Computed values

Task: estimate the r²SCAN+D3(BJ) result for TaPt2S2Se4 (Cm).
Answer: lattice constant a 12.95 Å, lattice constant b 3.582 Å, lattice constant c 8.313 Å, density 8.485 g/cm³, mean distance to the nearest neighbour 2.457 Å and β of the conventional cell 105.1 °

Measurements on NaLuS2 (R-3m) find a volume of 21.69 Å³/atom (300 K, diffraction).
Task: estimate the PET-OMAD-S+D3(BJ) (machine-learned potential) result for NaLuS2 (I41/amd).
Answer: volume 19.9 Å³/atom